First-principles data

Rh4CuAl5 (P4/mmm) | HSE06 hybrid DFT (remark: doubtful: it includes the strain energy of another functional's geometry) | E_form -1.14 eV per atom
tetragonal V₂Ga (I4/mmm) | GGA-PBEsol | E_form -0.23 eV per atom
tetragonal Y₄AsS₃ (I4/mmm) | r2SCAN+SOC | E_form -2.21 eV per atom
tetragonal CaPt₂BP (I4mm) | GGA-PBEsol | E_form -0.68 eV per atom
trigonal La₃As₂Bi (P3̄m1) | r2SCAN meta-GGA | E_form -1.65 eV per atom
tetragonal LiCaN (P4₂/mmc) | DFT-LDA (remark: doubtful: it includes the strain energy of another functional's geometry) | E_form -0.90 eV per atom; vs measured: LiCaN (Pnma): formation enthalpy -217 kJ/mol (powder, high-temperature oxide melt drop solution calorimetry)
rhombohedral KLi₂AsBr₆ (R3̄) | GGA-PBEsol | E_form -1.29 eV per atom
tetragonal VPt (P4/mmm) | HSE06 hybrid DFT | E_form -0.67 eV per atom
tetragonal La₃Zn₂Ga (P4/mmm) | HSE06 hybrid DFT | E_form -0.43 eV per atom
rhombohedral W₂Nb₅ (R3̄m) | HSE06 hybrid DFT | E_form -0.02 eV per atom
trigonal Hf₂Ru (P3̄m1) | MS1 | E_form -0.37 eV per atom
SrCaMg4Al2Sn2 (Amm2) | GGA-PBEsol | E_form -0.31 eV per atom
tetragonal MnCo₂AuN (P4/mmm) | r2SCAN+rVV10 | E_form -0.24 eV per atom
rhombohedral Ca₃MoO₆ (R3̄) | HSE06 hybrid DFT | E_form -2.73 eV per atom
monoclinic HgAlTlSnBr₄ (Cm) | SCAN+rVV10 (remark: doubtful: it includes the strain energy of another functional's geometry) | E_form -0.71 eV per atom
orthorhombic RbKAuSb (Ama2) | r2SCAN meta-GGA | E_form -0.61 eV per atom
Mg2SeI2 (P-3m1) | TM (remark: doubtful: it includes the strain energy of another functional's geometry) | E_form -1.29 eV per atom
tetragonal SrPt₂In₂ (I4/mmm) | PET-OMat-S (machine-learned potential) | E_form -0.70 eV per atom
trigonal Mn₂Al₂Ge (P3̄m1) | r2SCAN meta-GGA | E_form -0.13 eV per atom
cubic Pb₂AlTaO₆ (Fm3̄m) | DFT-LDA | E_form -2.63 eV per atom
tetragonal Na₂TeBr₄I₂ (I4/m) | r2SCAN-L (remark: doubtful: it includes the strain energy of another functional's geometry) | E_form -0.97 eV per atom
tetragonal SrAlPt₂Sn (I4̄m2) | GGA-PBEsol | E_form -0.82 eV per atom
CdFe2SiP (I4mm) | vdW-DF-cx | E_form -0.25 eV per atom
rhombohedral CaMnC₂O₆ (R3̄) | HSE06 hybrid DFT | E_form -2.06 eV per atom